DFT results

Calculations on ordered AlAs$_{0.5}$P$_{0.5}$ (P$\bar{4}$m2, No. 115) (superlattice with a 4 + 4 repeat) with PET-OMAD-S (machine-learned potential) yield a volume of 21.6 A^3/atom. Calculations on 1T-tin disulfide with r2SCAN+D3(BJ) yield a volume of 23.0 A^3/atom. With PBEsol, we obtain for shandite-type Ni$_{3}$Sn$_{2}$S$_{2}$ (under uniaxial strain of -1.2% in the [0001] direction) a basal-plane ρ$_{e}$-ph at 300 K of 33.40 micro-ohm cm, a 300 K lattice-scattering resistivity along c of 74.34 micro-ohm cm, a λ of 0.382 and an electronic mean free path ℓ at 300 K of 6.131 nm. As measured, unstrained Ni3Sn2S2 (R-3m) has a resistivity of 40 μΩ cm (polycrystal, 98% dense, 300 K, Linseis LSR3-800). Calculations on Pb2MgWO6 (Fm-3m) with PBEsol0 yield a computed direct gap E$_{g}$,dir of 4.636 eV.